{"compound": "Ti₂InC MAX phase", "method": "r2SCAN, harmonic", "remark": "without LO-TO splitting", "highest zone-center phonon [cm⁻¹]": 632}
{"compound": "γ-tin nitride", "method": "optB86b-vdW", "elastic constant C33 [GPa]": 250, "elastic constant C44 [GPa]": 126, "elastic constant C66 [GPa]": 126}
{"compound": "Na2Ti2Sb2O", "space_group": "I4/mmm", "method": "DFT (LDA)", "spin moment of Ti [μB]": 0.00}
{"compound": "PtSe2", "space_group": "P-3m1", "method": "r2SCAN+rVV10", "cohesive energy [eV per atom]": 4.28}
{"compound": "BaSn₅", "space_group": "P6/mmm", "method": "DFT-r2SCAN", "transverse speed of sound [km/s]": 1.47, "Debye temperature [K]": 152, "observed": "Debye temperature = 182 K (roughly, from the low-temperature heat capacity, on a single crystal)"}
{"compound": "SrGa₂O₄ (strontium gallate)", "space_group": "P2₁/c", "method": "PBE0", "theoretical least direct gap [eV]": 5.65}
{"compound": "Cs₃Cu₂I₅", "space_group": "Pnma", "method": "revTPSS", "remark": "it relaxed far from the starting structure", "theoretical band gap [eV]": 2.53, "observed": "band gap = 3.8 eV (single crystal)"}
{"compound": "Ca₃Cr₂Si₃O₁₂ garnet", "method": "r2SCAN0", "theoretical band gap [eV]": 6.99}